Computed values

Compound & Space group & Case & Method & Remark & Result & experiment \\
\hline
LaRhGe$_{3}$ & I4mm & - & PBEsol & - & N(E) within ~0.2 eV of E$_{F}$ 0.330 states/eV per atom & - \\
SiGe & Pmma & - & MACE-MPA-0 (machine-learned potential) & without LO-TO splitting & highest optical phonon frequency at Γ 413 cm⁻¹ & Si0.5Ge0.5 (diamond-type random alloy, Fd-3m): highest zone-centre phonon = 490 cm⁻¹ (film, 300 K, Raman scattering) \\
Al2BN3 & - & sheet, -2% biaxial strain in its plane & PBEsol & - & wavenumber of the lowest-lying optical phonon at the Brillouin zone centre (negative if imaginary) 98.58 cm⁻¹ & - \\
SnOS & P2$_{1}$3 & - & PET-OMat-S (machine-learned potential) & - & cell volume per atom 16.3 Å³/atom & - \\
ScInN$_{2}$ & Pmn2$_{1}$ & - & PBEsol & - & cell volume per atom 14.8 Å³/atom & - \\
anduoite (RuAs$_{2}$) & - & - & LDA & - & incompressibility 166 GPa & - \\
W$_{4}$CoNi & R$\bar{3}$m & - & PBE & - & net magnetization 0.17 Bohr magnetons per atom & - \\
Mg$_{2}$SnSiO$_{6}$ & R3 & - & r2SCAN & - & incompressibility 176 GPa & - \\
Ag$_{5}$PS$_{4}$Cl$_{2}$ & Amm2 & +2% uniaxial strain along [001] & r2SCAN & - & average electron effective mass 0.26 m0 & - \\
SnCd$_{2}$SeTe$_{2}$ & Imm2 & - & SevenNet-0 (machine-learned potential) & - & ΔE$_{f}$ -0.37 eV/atom & - \\
CsC$_{8}$ & Fddd & - & PBE & - & cell volume per atom 14.5 Å³/atom & - \\
LiPSe$_{2}$ & P4/mmm & - & WC & doubtful & N(E) within ~0.2 eV of E$_{F}$ 0.253 states/eV per atom & - \\
InSb & R$\bar{3}$m & at 2 GPa & PET-OMAD-S (machine-learned potential) & - & cell volume per atom 25.2 Å³/atom & InSb (F-43m) at ambient pressure: volume = 33.98 Å³/atom (diffraction) \\
NbMo5N6 & C2/m & -1.5% uniaxial strain along [001] & PBEsol & - & cell volume per atom 9.8 Å³/atom & - \\
Mg$_{2}$ZnSi$_{2}$ & P2/c & - & RPBE & doubtful & N(E) within ~0.2 eV of E$_{F}$ 0.175 states/eV per atom & - \\
GeO$_{2}$ & C2/c & +1% biaxial strain in the (001) plane & PBEsol & doubtful & hole effective mass m$_{h}$* harmonically averaged over directions 5.629 m0 & - \\
Ta2Nb4C3 & P-3m1 & - & LAK & - & calculated energy gap 0.00 eV & - \\
MgZnIn4O8 & F-43m & - & PBE+D3(BJ) & doubtful: it includes the strain energy of another functional's geometry & ΔE$_{f}$ -1.77 eV/atom & - \\
Ag$_{9}$In$_{2}$Sn & P2/m & - & r2SCAN & - & N(E) within ~0.4 eV of E$_{F}$ 0.289 states/eV per atom & - \\
Cd5SSe2Te2 & R3m & -4.5% biaxial strain in the (0001) plane & PBE & - & calculated energy gap 0.00 eV & - \\
PtAs$_{2}$ & Pnnm & - & PBEsol & - & cell volume per atom 18.5 Å³/atom & PtAs2 (Pa-3): volume = 17.70 Å³/atom (diffraction) \\
MoSe2 & - & sheet, +3% biaxial strain in its plane & revPBE & - & electron affinity χ 4.25 eV & - \\
HfMoWTiO$_{8}$ & Pmmm & -1% biaxial strain in the (100) plane & PBE & - & longest center-to-vertex distance in the Mo coordination polyhedron 2.051 angstrom; strain along the (100) plane normal 1.050 % & - \\
GaAl$_{2}$As$_{3}$ & I$\bar{4}$m2 & - & PET-OMAD-S (machine-learned potential) & - & cell volume per atom 22.9 Å³/atom & - \\